Computed values

V3NbO10 [No. 1] by DD-PBE0 => calculated band gap Eg 2.95 eV
Cr3Mo2C2 [No. 12] by MS-PBEl (remark: doubtful: the average over energy may be far from the value at the Fermi level itself, and can even change the other way) => DOS within ~0.2 eV of EF 0.662 states/eV per atom
C12H18Cd2Cl4N6S2 [No. 2] by HSE06+D3 => volume per atom 12.2 Å³ per atom [measured: volume = 12.17 Å³/atom (150 K, diffraction)]
AlWF6 [No. 225] by SCAN => DOS within ~0.2 eV of EF 1.800 states/eV per atom
BiSb3S3Te3 [No. 6] by r2SCAN+D3(BJ) (remark: doubtful: the gap is so narrow that the bands may be inverted) => me* 0.22 m_0
Ag2Cu2O3 [I41/amd], at 6 GPa by PBEsol (remark: doubtful) => volume per atom 12.4 Å³ per atom [measured: Ag2Cu2O3 (I41/amd) at ambient pressure: volume = 13.22 Å³/atom (diffraction)]
Fe2SrS6 [No. 162] by mTASK => DOS within ~0.2 eV of EF 0.329 states/eV per atom
AlMo2Co3 [No. 123] by HSE06 => volume per atom 12.0 Å³ per atom
2H-tungsten(IV) telluride, +1.5% uniaxial strain along [11-20], other dimensions held by vdW-DF-C09 => calculated band gap Eg 0.69 eV [measured: WTe2 (1T', 6-layer polytype): band gap = 0.06 eV (quantum spin Hall monolayer on bilayer graphene/6H-SiC, scanning tunneling spectroscopy)]
Fe6MgAs4 [No. 187] by AM05 => DOS within ~0.4 eV of EF 1.132 states/eV per atom, spin polarization near EF -20.90 %, maximum local spin moment 1.447 μ_B
MgZrPd2 [P4/mmm] by PET-MAD-S 1.6 (machine-learned potential) => lowest optical-branch frequency at the BZ center (negative for an imaginary mode) 97.63 1/cm
ZrHfSnS6 [P3m1] by BEEF-vdW => ΔEf -1.24 eV/atom
Mn2LaGeSi [No. 107] by MS-PBEl => ΔEf -0.51 eV/atom
Bi4Sr4K2RbCs [No. 107], -0.8% biaxial strain in the (001) plane by r²SCAN => hole effective mass (harmonic mean over directions) 0.859 m_0, median energy of optical transitions 3.335 eV, strain energy Es 0.505 meV atom⁻¹, average in-plane normal stress (+ tensile, − compressive) -0.185 GPa
Se2S [No. 1], -2.4% biaxial strain in the (001) plane by r2SCAN+rVV10 (remark: doubtful) => hole effective mass (harmonic mean over directions) 0.767 m_0
Ga3AlAg4Te8 [No. 5] by r²SCAN => calculated min. direct gap 0.875 eV